Computed values

When In at the Tl position in LiTlSe2 (space group No. 122) (1 in every 8 substituted) is calculated with r2SCAN, the theoretical width of the largest electronic gap close to E_F is 1.251 eV and the theoretical HOMO-LUMO gap is 1.251 eV. When Pb8S6SeTe (space group No. 10) is calculated with DD-RSH-CAM, the theoretical width of the largest electronic gap close to E_F is 0.530 eV and the theoretical HOMO-LUMO gap is 0.530 eV. When Cl substituting for O (3-fold site) in Na2CoSnO4 (space group P2/m) (1 in 16) is calculated with r2SCAN+rVV10, the theoretical width of the largest electronic gap close to E_F is 0.536 eV and the theoretical HOMO-LUMO gap is 0.000 eV. When Cu at the Ca position in K2NiF4-type dicalcium silicate (space group No. 139) (1 in every 10 substituted) is calculated with HSE06, the theoretical width of the largest electronic gap close to E_F is 3.395 eV, the theoretical HOMO-LUMO gap is 2.449 eV, the total spin magnetic moment of the cell is 1 μ_B and the largest on-site spin moment is 0.687 μ_B. We ran DD-PBE0 on Pb at the Si position (site 1 of 2) in two-layer pseudowollastonite (calcium metasilicate) (1 in every 6 substituted) and found that its theoretical width of the largest electronic gap close to E_F is 6.261 eV and its theoretical HOMO-LUMO gap is 6.261 eV. We ran PBEsol on Y at the Mg position (12-fold site) in magnesium heptaboride (space group No. 74) (1 in every 4 substituted) and found that its theoretical width of the largest electronic gap close to E_F is 0.641 eV and its theoretical HOMO-LUMO gap is 0.000 eV. When undoped MgB7 (Imma) is measured, the band gap is 1.9 eV (single crystal, UV-vis spectroscopy). We ran r2SCAN on Nb substituting for Si in In2Si2O7 (space group C2/m) (25% Nb) (remark: doubtful: the moment doesn't fit the electron count, so bands are partly filled on this k-mesh) and found that its theoretical width of the largest electronic gap close to E_F is 3.166 eV and its theoretical HOMO-LUMO gap is 0.000 eV. When O substituting for Cl in Rb2LiLuCl6 (space group Fm-3m) (1 in 24) is calculated with DD-r2SCANH (remark: doubtful), the theoretical width of the largest electronic gap close to E_F is 5.662 eV.